Q: What does LAK give for HfWV$_{2}$Si$_{4}$ (Pm)?
A: The DOS within ~0.2 eV of E$_{F}$ is 0.525 states/eV per atom, the spin polarization ratio near the Fermi energy is -15.97 % and the highest spin moment of any atom is 1.205 Bohr magnetons.

Task: estimate the DFT (PBE) result for ZrNb$_{4}$C$_{2}$N$_{3}$ (R3m).
Answer: DOS within ~0.2 eV of E$_{F}$ 0.416 states/eV per atom

Q: What does LAK give for Co$_{2}$Ni$_{2}$SiGe$_{3}$ (Pm)?
A: The DOS within ~0.2 eV of E$_{F}$ is 0.242 states/eV per atom.

Task: estimate the DFT (r2SCAN) result for beta-FeB (spins antiparallel between neighbouring (010) planes).
Answer: DOS within ~0.2 eV of E$_{F}$ 0.408 states/eV per atom and highest spin moment of any atom 1.727 Bohr magnetons
In experiments on FeB (Pnma), the ordered moment is 1.1 μB (for Fe, 4 K, magnetisation).

Q: What does vdW-DF-cx give for CoPtSi$_{2}$ (Pmc2$_{1}$) (+1.5% biaxial strain parallel to (001))?
A: The DOS within ~0.2 eV of E$_{F}$ is 0.195 states/eV per atom.

Task: estimate the DFT (PBE) result for WNb$_{6}$ (Fmmm).
Answer: DOS within ~0.2 eV of E$_{F}$ 1.157 states/eV per atom

Task: estimate the DFT-LDA result for ZrP$_{2}$ (P6/mmm).
Answer: DOS within ~0.2 eV of E$_{F}$ 0.601 states/eV per atom and average v$_{F}$ 6.814 10⁵ m/s

Task: estimate the optB86b-vdW result for hcp Ru.
Answer: DOS within ~0.2 eV of E$_{F}$ 0.820 states/eV per atom, average v$_{F}$ 6.430 10⁵ m/s, G$_{Hill}$ 207.6 GPa, VRH Young's modulus 516.2 GPa, elastic constant C$_{11}$ 602.9 GPa and elastic constant C$_{12}$ 193.9 GPa
Experimentally, it has a shear modulus of 170 GPa (296 K), a Young's modulus of 431.49 GPa (polycrystal, 298 K), a C11 of 563 GPa (hcp, 300 K) and a C12 of 187.4 GPa (hexagonal, single crystal, 293 K, ultrasonic).